First-principles data

At the PBE level, beta-Si3N4 (space group P63/m) shows an E_f of -1.06 eV atom⁻¹. As measured, it has a formation enthalpy of -828 kJ/mol (powder, 298.15 K, fluorine combustion calorimetry). At the PBEsol level, Hf2ZrTiN4 (space group P2/m, no. 10) (biaxial ε_∥ = -0.5%, (001) plane) shows an atomic volume of 11.0 Å³/atom. According to LDA, a sheet of PbTe (lead(II) telluride) has a theoretical energy gap of 1.06 eV. At the PBEsol level, FeCo2NiGe8 (space group P4/mmm) (at 4 GPa) shows an atomic volume of 14.3 Å³/atom.